DFT results

Task: estimate the r2SCAN result for InAsS3Se (P1).
Answer: bulk modulus 19 GPa

Q: What does HSE06+D3 give for MgTe (P-3m1)?
A: The lattice constant a is 4.633 Å, the lattice constant c is 7.110 Å, the density is 3.817 g/cm³, the mean distance to the nearest neighbour is 2.775 Å and the shortest distance from Mg to another atom is 2.775 Å.
Experiment gives MgTe (hexagonal, P63mc) a density of 3.86 g/cm³.

Task: estimate the optB88-vdW result for AlSc2 (P63/mmc) (+1% isotropic strain within the (10-10) plane).
Answer: density of states within about 0.2 eV of the Fermi level 1.382 states/eV per atom

Q: What does vdW-DF3-opt1 give for CO2 (P42/mnm)?
A: The volume is 13.4 Å³ per atom.
Experimentally, CO2 (Pa-3) has a volume of 14.82 Å³/atom (150 K, diffraction).

Task: estimate the r2SCAN result for Mo3W4 (I4/mmm) (ε = +2% along [110], all other strain components zero) (remark: doubtful).
Answer: density of states within about 0.2 eV of the Fermi level 0.447 states/eV per atom

Task: estimate the r2SCAN result for Mo2Zr2CN3 (Imm2) (-0.5% [010] uniaxial strain).
Answer: density of states within about 0.2 eV of the Fermi level 0.447 states/eV per atom, energy relative to the unstrained cell 0.566 meV/atom and uniaxial stress, positive in tension -2.798 GPa

Task: estimate the M06-SX result for InAg2AsS4 (C2) (remark: doubtful: the cells may differ in a second way, such as a distortion that only some of them made, so their differences needn't come from the stated change).
Answer: computed band gap 1.96 eV

Q: What does optB88-vdW give for Hf3S4Te2 (C2/m)?
A: The volume is 26.5 Å³ per atom.